First-principles data

Within GFN1-xTB (tight binding), Ga2AlAs3 in P3m1, No. 156 (remark: without LO-TO splitting) is found to have an ω_max(Γ) of 329 1/cm.

ordered Hg0.5Zn0.5Se in P3m1, No. 156 was studied in Stillinger-Weber (force field) (remark: without LO-TO splitting), where its ω_max(Γ) equals 321 1/cm.

CuPt-ordered InAs0.5Sb0.5 was studied in PBE+D3 (remark: without LO-TO splitting), where its ω_max(Γ) equals 201 1/cm.

Within MEAM (force field), MnFeCo3Ni3 in P-4m2, No. 115 (remark: without LO-TO splitting) is found to have an ω_max(Γ) of 298 1/cm.

Within PBE, SbPO5 in Cc, No. 9 (remark: without LO-TO splitting) is found to have an ω_max(Γ) of 1288 1/cm.

rutile titanium dioxide was studied in PBE (remark: without LO-TO splitting), where its ω_max(Γ) equals 769 1/cm. As measured, TiO2 (P42/mnm) has a highest zone-centre phonon of 826 cm⁻¹ (rutile, Raman-active B2g mode).

Within PBE, PtS2 in Fd-3m (remark: without LO-TO splitting) is found to have an ω_max(Γ) of 340 1/cm. In the lab, PtS2 (P-3m1) shows a highest zone-centre phonon of 343 cm⁻¹ (film, Raman).

Within LDA, ordered Si0.5Ge0.5 in R-3m, No. 166 ((10-10) biaxial strain, ε∥ = +3%, ε⊥ = 0) (remark: without LO-TO splitting) is found to have an ω_max(Γ) of 463 1/cm. As measured, Si0.5Ge0.5 (diamond-type random alloy, Fd-3m) has a highest zone-centre phonon of 490 cm⁻¹ (film, 300 K, Raman scattering).

Within PET-OMat-S (machine-learned potential), WPt6Al6 in Cm, No. 8 (remark: without LO-TO splitting) is found to have an ω_max(Γ) of 408 1/cm.

ordered Sn0.5Ge0.5 in F-43m, No. 216 (biaxial ε∥ = +3%, (001) plane) was studied in GFN1-xTB (tight binding) (remark: without LO-TO splitting), where its ω_max(Γ) equals 222 1/cm.

Within MACE-MPA-0 (machine-learned potential), NiCuAl2 in P4/mmm, No. 123 (biaxial ε∥ = -1.5%, (110) plane) (remark: without LO-TO splitting) is found to have an ω_max(Γ) of 350 1/cm.

Within SevenNet-0 (machine-learned potential), Li3In in Pm-3m, No. 221 (remark: without LO-TO splitting) is found to have an ω_max(Γ) of 320 1/cm.